SiGe (P3m1) (-0.75% uniaxial strain along [0001]) was studied in Tersoff (force field), where its volume equals 21 Å³ per atom. B19 TiPd (Pmma) was studied in optB88-vdW, where its volume equals 16 Å³ per atom. When TiPd (Pm-3m) is measured, the volume is 16.08 Å³/atom (diffraction). Within r2SCAN, VTaCSi (R3m) is found to have a volume of 13 Å³ per atom. Within PBE, ZrTiSi₂ (zirconium titanium silicide) (Pmn2₁) (-4.5% biaxial strain in the (001) plane) is found to have a volume of 15 Å³ per atom.